First-principles data

With r²SCAN+U, we obtain for iron fluoride (FeF6) [R-3, rhombohedral] a ΔEf of -1.39 eV per atom.
Calculations on CsGeF5 [R-3c, rhombohedral] with GGA-PBE yield a ΔEf of -2.63 eV per atom.
Calculations on Cs3Cr2H3F6 [Cm] with r²SCAN+rVV10 yield a maximum magnetic moment on an individual atom of 2.20 μ_B, a μ_0M_s of 0.00 T and a lowest energy among non-FM spin configurations, referenced to FM of -122 meV per magnetic atom.
Calculations on titanium tin fluoride (TiSnF8) [Cmmm, orthorhombic] with r²SCAN+rVV10 yield a bulk modulus of 63 GPa.
When Sr2ScOsO6 (P21/c) is measured, the ordered moment is 1.6 μB (powder, for Os, neutron diffraction). Calculations on strontium scandium osmium oxide (Sr2ScOsO6) [I4/m, tetragonal] with r²SCAN yield a maximum magnetic moment on an individual atom of 1.22 μ_B, a μ_0M_s of 0.00 T and a lowest energy among non-FM spin configurations, referenced to FM of -161 meV per magnetic atom.
With GGA-PBE, we obtain for Sc2IrAg [Fm-3m] a volume of 18.3 A^3/atom.
With GGA-PBE, we obtain for intermetallic CsHgBi [I-4m2, tetragonal] (ISPIN = 1) a volume of 57.4 A^3/atom.
With GGA-PBE, we obtain for CaUN2 [I41/amd] a crystal density of 8.53 g cm⁻³, an E_compound − E_competing phases of 60 meV/atom, a cohesion energy of 5.90 eV per atom and a density of states at the Fermi level of 0.94 per eV per atom.
With r²SCAN, we obtain for Ni3Fe2Te2O12 [R3, rhombohedral] a maximum magnetic moment on an individual atom of 3.91 μ_B and a lowest energy among non-FM spin configurations, referenced to FM of -64 meV per magnetic atom.
As measured, Li3N (P6/mmm) has a band gap of 2.2 eV (300 K). Calculations on Li3N [Pm-3m] with HSE06 yield a calculated energy band gap of 1.71 eV.
With r²SCAN, we obtain for lanthanum cobalt silver antimonide (La2CoAgSb4) [P4/nmm, tetragonal] a crystal density of 7.50 g cm⁻³, an E_compound − E_competing phases of 45 meV/atom, a cohesion energy of 3.99 eV per atom and a density of states at the Fermi level of 0.36 per eV per atom.
With r²SCANh, we obtain for La4N2Te3 [C2/m, monoclinic] a ΔEf of -1.94 eV per atom.
With r²SCAN, we obtain for filled skutterudite LaFe4As12 a volume of 16.9 A^3/atom.
With r²SCAN+rVV10, we obtain for Zr2SBr2 [R3m] a total magnetic moment per atom of 0.00 μB per atom.
Calculations on Sr2Mn2SbAs3 [Pmn21, orthorhombic] with r²SCAN+rVV10 yield a maximum magnetic moment on an individual atom of 3.93 μ_B, a μ_0M_s of 0.00 T, an absolute DOS spin polarization at EF of 0.0 % and a lowest energy among non-FM spin configurations, referenced to FM of -446 meV per magnetic atom.
Calculations on LiCo(SO4)F [P-1] with r²SCAN+U yield a calculated Eg^dir of 3.74 eV.